First-principles data

Sc<sub>6</sub>As<sub>2</sub>SeS in Pm, #6 / PET-MAD-S 1.6 (machine-learned potential) / volume 21.1 Å³ per atom
calcium nitride hydride in Fd-3m, #227 / r²SCAN+D3(BJ) / volume 15.6 Å³ per atom [experiment: volume = 16.28 Å³/atom (293 K, diffraction)]
Ga<sub>2</sub>Zn<sub>3</sub>MgP<sub>2</sub>N<sub>8</sub> in P1, #1 / r2SCAN / volume 10.7 Å³ per atom
FeSi-type OsSi in P213 / SevenNet-0 (machine-learned potential) / volume 13.8 Å³ per atom [experiment: volume = 13.22 Å³/atom (diffraction)]
Sc<sub>2</sub>SbS in R3m, #160 / PBEsol / volume 20.3 Å³ per atom
Y3RhGa3Sn2 in P-62m / PBEsol / volume 21.1 Å³ per atom
Pt3Ni5 in P4/mmm / r2SCAN / volume 12.5 Å³ per atom
Sn<sub>2</sub>SrBaF<sub>12</sub> in R-3m, #166 / mBEEF / volume 14.9 Å³ per atom
Au<sub>3</sub>Na<sub>2</sub>KAsP in R3m, #160 / PET-OMAD-S+D3(BJ) (machine-learned potential) / volume 21.5 Å³ per atom
AsSeCl in P21/m / MACE-MPA-0+D3(BJ) (machine-learned potential) / volume 25.4 Å³ per atom
Nb<sub>2</sub>Ta<sub>6</sub>Ti in P-3m1, #164 / PET-OMAD-S (machine-learned potential) / volume 17.5 Å³ per atom
Pd<sub>3</sub>TeS<sub>2</sub> in R32, #155 / r2SCAN / volume 18.2 Å³ per atom
Al<sub>2</sub>GaMn in I4/mmm, #139 / r2SCAN / volume 14.3 Å³ per atom
RhIrLaSb<sub>2</sub> in P4/nmm, #129 / PBEsol / volume 21.4 Å³ per atom
Pb<sub>5</sub>Se<sub>2</sub>Te<sub>3</sub> in I4/mmm, #139 / LDA / volume 30.1 Å³ per atom
Ba2Sr2PbTe5 in Amm2 / PBEsol / volume 38.1 Å³ per atom